Calculated properties

Pt2Ni (Fm-3m) was studied in PBE, where its volume equals 15.9 Å³ per atom.

Within WC, Sr2BiTaO6 (Pmm2) is found to have a volume of 16.6 Å³ per atom.

Within PET-OMat-S (machine-learned potential), VGeSi (Fdd2) is found to have a volume of 13.8 Å³ per atom.

ordered Zr0.25Ti0.75Si (Pmm2) was studied in PBE, where its volume equals 15.8 Å³ per atom.

Experimentally, Ir (Fm-3m) has a volume of 14.15 Å³/atom (diffraction). Within r2SCAN, fcc Ir (Fm-3m) is found to have a volume of 14.2 Å³ per atom.

AlGa5P6 (Cm) was studied in GFN1-xTB (tight binding), where its volume equals 22.3 Å³ per atom.

Within SevenNet-0 (machine-learned potential), Pb2CoReO6 (I4/m) is found to have a volume of 13.0 Å³ per atom.

CaCuSi (P-62m) was studied in PBEsol, where its volume equals 17.8 Å³ per atom.

Within SevenNet-l3i5 (machine-learned potential), In4PAs2Sb (R3m) is found to have a volume of 30.6 Å³ per atom.

Within PET-OMAD-S (machine-learned potential), SnSi5 (P3m1) (-1.2% biaxial strain in the (0001) plane) is found to have a volume of 21.8 Å³ per atom.

half-Heusler BiPtLa was studied in MACE-MPA-0 (machine-learned potential), where its volume equals 27.9 Å³ per atom.

Within PET-MAD-S 1.6 (machine-learned potential), Bi2Se (I41/amd) is found to have a volume of 32.1 Å³ per atom.